{"compound": "Sc2PTe2", "space_group": "R-3m, No. 166", "system": "atomically thin sheet, 2L", "method": "HSE06+D3(BJ)", "density of states within about 0.2 eV of the Fermi energy [states/eV per atom]": 0.372}
{"compound": "Ba2GeO2S2", "space_group": "P2_1/m, No. 11", "method": "GGA-PBEsol", "Hill-averaged shear modulus GH [GPa]": 21.94, "E_Hill [GPa]": 56.57, "νH": 0.289, "polycrystalline longitudinal elastic wave velocity vl [km/s]": 3.906, "shear sound speed (polycrystalline) [km/s]": 2.127}
{"compound": "KNa2YCl6", "space_group": "R3, No. 146", "method": "HSE06 hybrid DFT", "calculated VBM–CBM gap [eV]": 6.84}
{"compound": "BaRh2GaAs", "space_group": "I4mm, No. 107", "system": "Hg_Ga defect, site fraction 1/5", "method": "optB88-vdW", "density of states within about 0.4 eV of the Fermi energy [states/eV per atom]": 0.344}
{"compound": "KBa2BiO", "space_group": "P4/mmm, No. 123", "system": "V_Bi^0 defect, calculated in a cell of 40 atoms", "method": "r2SCAN meta-GGA", "average outward displacement of the defect's nearest neighbors [Å]": 0.050, "displacement d_max of the most displaced host atom [Å]": 0.120}
{"compound": "Cu2SiO3", "space_group": "Cmc21", "system": "(110) surface, 14.0 Å film", "method": "DFT-LDA", "calculated min. direct gap [eV]": 1.087}
{"compound": "Mn3ReO6", "space_group": "P2_1/c, No. 14", "system": "(010) facet, 5.2 Å thick film", "method": "GGA-PBEsol", "remark": "not the ground state", "density of states within about 0.2 eV of the Fermi energy [states/eV per atom]": 0.272, "near-EF spin polarization [%]": 35.58}
{"compound": "CaCdV2O7", "space_group": "C2, No. 5", "method": "GGA-PBEsol", "relative permittivity εr (electronic contribution, averaged over directions)": 4.242, "orientationally averaged refractive index in the long-wavelength limit": 2.060}
{"compound": "PbCdSnTe3", "space_group": "Imm2, No. 44", "system": "(100) facet, 4.4 Å thick film", "method": "DFT-LDA", "CBM depth below vacuum [eV]": 3.87}
{"compound": "Cr2C (dichromium carbide)", "space_group": "R-3m, No. 166", "system": "(11-20) facet, 4.1 Å thick film", "method": "PET-OMat-S (machine-learned potential)", "surface energy σ [J m⁻²]": 3.08}
{"compound": "ScHf5C6", "space_group": "C2/m, No. 12", "system": "(010) facet, 14.7 Å thick film", "method": "r2SCAN+SOC", "WF [eV]": 3.83}
{"compound": "AuAl", "space_group": "P-31m, No. 162", "system": "Sn_Al defect, site fraction 1/18", "method": "r2SCAN meta-GGA", "density of states within about 0.4 eV of the Fermi energy [states/eV per atom]": 0.192}
{"compound": "Pd3Ni2", "space_group": "C2/c", "method": "GGA-PBEsol", "total magnetic moment per atom [μB/atom]": 0.51}
{"compound": "Zr3Ta2C5", "space_group": "C2/m", "system": "(100) surface, 4.7 Å film", "method": "HSE06 hybrid DFT", "density of states within about 0.2 eV of the Fermi energy [states/eV per atom]": 0.695}
{"compound": "B4P2AsSb", "space_group": "Cm", "system": "S substituting for As, 1 in 4", "method": "revTPSS", "remark": "doubtful: it includes the strain energy of another functional's geometry", "substitutional energy [eV]": 1.15}
{"compound": "SrGa6", "space_group": "P4/nbm, No. 125", "system": "(101) facet, 7.2 Å thick film", "method": "r2SCAN meta-GGA", "remark": "doubtful", "density of states within about 0.2 eV of the Fermi energy [states/eV per atom]": 0.356}
{"compound": "ordered Cd0.75Zn0.25S0.25Se0.75", "space_group": "Pm, No. 6", "system": "Zn_Cd^0 defect (site 3 of 3), calculated in a cell of 32 atoms", "method": "r2SCAN0", "calculated widest gap in the density of states around EF [eV]": 2.528, "calculated energy of the lowest unoccupied state relative to the highest occupied state [eV]": 2.528}
{"compound": "ordered Ga0.75Al0.25N", "space_group": "Cm, No. 8", "system": "(010) facet, 6.3 Å thick film", "measured": "Ga0.75Al0.25N (alloy, P63mc): band gap = 3.95 eV (film, 106 nm, 300 K, spectroscopic ellipsometry)", "method": "PBE0@PBE", "calculated min. direct gap [eV]": 4.020}
{"compound": "NaBa4CuC2O10", "space_group": "I-42m, No. 121", "method": "DD-PBE0", "calculated widest gap in the density of states around EF [eV]": 3.993, "calculated energy of the lowest unoccupied state relative to the highest occupied state [eV]": 3.993}
{"compound": "Si2C (disilicon carbide)", "space_group": "I4_1/amd, No. 141", "system": "(110) facet, 8.0 Å thick film", "method": "HSE06 hybrid DFT", "density of states within about 0.2 eV of the Fermi energy [states/eV per atom]": 0.099}
{"compound": "Y2Ir4NiGa3", "space_group": "C222, No. 21", "system": "Rh_Ir defect (site 1 of 3), site fraction 1/12", "method": "GGA-PBEsol", "density of states within about 0.4 eV of the Fermi energy [states/eV per atom]": 0.654}
{"compound": "AlBAs2", "space_group": "P1, No. 1", "system": "S_As defect (site 6 of 6), site fraction 1/24", "method": "HSE06 hybrid DFT", "remark": "doubtful", "calculated widest gap in the density of states around EF [eV]": 0.688}
{"compound": "MnVP2O8F2", "space_group": "P-1, No. 2", "system": "Mn_P^0 defect, relative to the pure elements, supercell of 28 atoms", "method": "N12", "remark": "doubtful: it includes the strain energy of another functional's geometry", "defect formation energy [eV]": 3.87}
{"compound": "FeAl6Ge2", "space_group": "P31m, No. 157", "method": "HISS", "remark": "doubtful", "density of states within about 0.4 eV of the Fermi energy [states/eV per atom]": 0.205}
{"compound": "Ni2Ag2In5Bi", "space_group": "P3m1, No. 156", "method": "DFT-LDA", "density of states within about 0.2 eV of the Fermi energy [states/eV per atom]": 0.482}
{"compound": "YScTe3", "space_group": "P2_1/m, No. 11", "system": "(010) facet, 8.4 Å thick film", "method": "r2SCAN meta-GGA", "ionization potential [eV]": 5.86}
{"compound": "CaIrO4", "space_group": "P2_1/c, No. 14", "system": "Os_Ir defect, site fraction 1/4", "method": "r2SCAN meta-GGA", "density of states within about 0.4 eV of the Fermi energy [states/eV per atom]": 0.387, "near-EF spin polarization [%]": 41.91, "total magnetization of the cell [μ_B]": 5.008, "maximum local spin moment [μ_B]": 0.625}
{"compound": "CaIrGaAl", "space_group": "R3m, No. 160", "system": "(11-20) facet, 8.5 Å thick film", "method": "r2SCAN meta-GGA", "WF [eV]": 4.07}
{"compound": "Ru3Ir2Co", "space_group": "P-3m1", "system": "(10-10) surface, 6.9 Å film", "method": "r2SCAN+rVV10", "WF [eV]": 4.90}
{"compound": "Cd4Hg2S3Se3", "space_group": "Pmm2, No. 25", "system": "P_Se defect (site 1 of 3), site fraction 1/6", "method": "PET-MAD-S 1.6 (machine-learned potential)", "substitutional energy [eV]": 2.01}
{"compound": "Ga2Al4N3As3", "space_group": "P3m1, No. 156", "system": "Si_Al defect (next to 4 As), site fraction 1/12", "method": "HSE06 hybrid DFT", "density of states within about 0.4 eV of the Fermi energy [states/eV per atom]": 0.101}
{"compound": "BaPdP", "space_group": "P2_13, No. 198", "system": "P_i^0 defect, calculated in a cell of 24 atoms", "method": "r2SCAN+SOC", "density of states within about 0.4 eV of the Fermi energy [states/eV per atom]": 0.405}